Within r²SCAN, Ni3AuBi8 in R-3 is found to have a lattice constant a of 9.468 Å, a lattice constant c of 11.33 Å, a density of 11.58 g/cm³, a mean distance to the nearest neighbour of 2.686 Å and a shortest distance between two atoms of 2.647 Å.

W8Ge2GaSi13 in I4mm (closely spaced dopants) was studied in r²SCAN, where its lattice constant a equals 9.129 Å, its lattice constant c equals 15.80 Å and its shortest distance between the two Ga atoms equals 2.615 Å.

Within r²SCAN, Ba on the La site in Ti2LaKO6 in Imm2 (1 of 4 replaced) is found to have a lattice constant a of 5.555 Å, a lattice constant b of 7.816 Å, a lattice constant c of 5.574 Å, a mean distance from the doped site to its 12 nearest neighbours of 2.865 Å and a change in volume per atom of 1.662 %.

Within HSE06, Se on the Cl site (1-fold site) in diaboleite (H4Pb2CuO4Cl2) (1 of 4 replaced) is found to have a lattice constant a of 5.929 Å, a lattice constant c of 5.532 Å, a mean distance from the doped site to its nearest neighbour of 2.600 Å and a change in volume per atom of 0.050 %.

ZnPt7Ca2P3 in I-4m2 was studied in r²SCAN, where its lattice constant a equals 4.019 Å and its lattice constant c equals 26.81 Å.

Within r²SCAN, Sb on the Te site (site 4 of 4) in Cd4MgSeTe4 in Cm (25% Sb doping) is found to have a lattice constant a of 15.29 Å, a lattice constant b of 4.405 Å, a lattice constant c of 11.31 Å, a mean distance from the doped site to its 4 nearest neighbours of 2.830 Å and a change in volume per atom of -0.480 %.

TiHfS2Se2 in Pm was studied in r2SCAN+D3(BJ), where its lattice constant a equals 5.988 Å, its lattice constant b equals 3.585 Å and its lattice constant c equals 6.204 Å.

Within PBEsol, a (010)-cut slab of Ni3Co2As2 (film thickness ~11 Å, plane indexed on the ordered lattice) is found to have a lattice constant a of 5.153 Å, a lattice constant b of 5.595 Å, a mean distance to the nearest neighbour of 2.289 Å and a height between the outermost atoms of 10.29 Å.

Within r2SCAN+rVV10, Si substituting for Te (3-fold site) in GeBi2Te4 in R-3m (6.25% Si) is found to have a lattice constant a of 4.293 Å, a lattice constant c of 41.24 Å, a mean distance from the doped site to its 3 nearest neighbours of 2.793 Å and a change in volume per atom of -3.666 %.

Within HSE06, Ru on the Si site in beta-Y2Si2O7 in C2/m (10% Ru doping) is found to have a lattice constant a of 6.839 Å, a lattice constant b of 9.026 Å, a lattice constant c of 4.790 Å, a mean distance from the doped site to its 4 nearest neighbours of 1.863 Å and a change in volume per atom of 1.171 %.

Cr2PdTe4 in I41/amd was studied in r²SCAN, where its lattice constant a equals 7.986 Å and its lattice constant c equals 11.29 Å.

Hg on the Cu site in Cu2MgGeTe4 in I-42m (1 of 10 replaced) was studied in r²SCAN, where its lattice constant a equals 6.204 Å, its lattice constant c equals 12.11 Å, its mean distance from the doped site to its 4 nearest neighbours equals 2.831 Å and its change in volume per atom equals 2.401 %.

Within r²SCAN, Ga2InMg9 in P4/mmm is found to have a lattice constant a of 4.381 Å and a lattice constant c of 13.01 Å.

CaIn5O8 in F-43m was studied in r²SCAN, where its lattice constant a equals 9.276 Å.

Within r²SCAN, AgPdSrBa in C2 is found to have a lattice constant a of 4.445 Å, a lattice constant b of 11.85 Å, a lattice constant c of 4.754 Å, a density of 5.826 g/cm³, a mean distance to the nearest neighbour of 3.088 Å and a mean distance from Sr to its 7 nearest neighbours of 3.346 Å.

Experiment gives Sr2ZnSi2O7 (P-421m) a = 7.956, c = 5.136 Å (single crystal, single-crystal X-ray diffraction). Within HSE06, Sr2ZnSi2O7 in P-421m is found to have a lattice constant a of 8.018 Å and a lattice constant c of 5.181 Å.

S on the Te site (site 3 of 3) in Zr2HfSe3Te3 in P3m1 (1 of 12 replaced) was studied in r2SCAN+D3(BJ), where its lattice constant a equals 3.849 Å, its lattice constant c equals 19.53 Å, its mean distance from the doped site to its 3 nearest neighbours equals 2.539 Å and its change in volume per atom equals -0.596 %.

Within r²SCAN, Hf3Nb2C3N2 in I4/mmm is found to have a lattice constant a of 3.200 Å, a lattice constant c of 22.80 Å, a density of 11.17 g/cm³, a mean distance to the nearest neighbour of 2.228 Å and a shortest distance between two atoms of 2.183 Å.

Mo on the W site (next to 12 V and 2 W) in W3V13 in Amm2 (1 of 6 replaced) was studied in r²SCAN, where its lattice constant a equals 6.057 Å, its lattice constant b equals 8.401 Å, its lattice constant c equals 8.646 Å, its mean distance from the doped site to its 14 nearest neighbours equals 2.795 Å and its change in volume per atom equals -0.146 %.

ordered InP0.75Sb0.25 in P1 was studied in r²SCAN, where its lattice constant a equals 4.286 Å, its lattice constant b equals 7.429 Å and its lattice constant c equals 7.433 Å.

Within r²SCAN, Ge on the Nb site in IrNb3 in Pm-3n (1 of 24 replaced) is found to have a lattice constant a of 5.139 Å, a mean distance from the doped site to its 14 nearest neighbours of 2.983 Å and a change in volume per atom of -0.669 %.

Within r²SCAN, Ga substituting for Al in Pt3Al in I4/mcm (1 in 8) is found to have a lattice constant a of 5.472 Å, a lattice constant c of 7.901 Å, a mean distance from the doped site to its 12 nearest neighbours of 2.772 Å and a change in volume per atom of 0.206 %.

double perovskite NbCoSr2O6 in Fm-3m was studied in r²SCAN, where its lattice constant a equals 7.762 Å.

Within HSE06, N on the O site (site 3 of 7) in ordered Ge0.2Si0.8O2 in Cm (1 of 20 replaced) is found to have a lattice constant a of 14.13 Å, a lattice constant b of 7.282 Å, a lattice constant c of 7.284 Å, a mean distance from the doped site to its 2 nearest neighbours of 1.724 Å and a change in volume per atom of 1.229 %.